Calculated properties

BeCd3Se2Te2 (Cmm2) was studied in PET-OMAD-S (machine-learned potential), where its cell volume per atom equals 27.7 Å^3/atom.
Within r2SCAN-L, Al2NP (R3m) is found to have a cell volume per atom of 14.9 Å^3/atom.
Within AM05, Rb2ZnO2 (Ibam) is found to have a cell volume per atom of 19.1 Å^3/atom. In experiments on Rb2ZnO2 (P21/c), the volume is 21.15 Å³/atom (diffraction).
Within r2SCAN+rVV10, Nb5Cu (Cmmm) is found to have a cell volume per atom of 16.9 Å^3/atom.
Within optB88-vdW, Ba2RuH6 (Fm-3m) is found to have a cell volume per atom of 14.4 Å^3/atom.
CaPbTe2 (P4/mmm) was studied in PET-MAD-S 1.6 (machine-learned potential), where its cell volume per atom equals 33.8 Å^3/atom.
Within r2SCAN+rVV10, Ag8SF6 (R-3) (biaxial ε∥ = +1.5%, (10-10) plane) is found to have a cell volume per atom of 15.6 Å^3/atom.
Within PET-OMAD-S (machine-learned potential), stannite Cu2HgGeS4 (I-42m) (biaxial ε∥ = -0.5%, (110) plane) is found to have a cell volume per atom of 19.3 Å^3/atom. In the lab, unstrained Cu2HgGeS4 (I-42m) shows a volume of 19.84 Å³/atom (diffraction).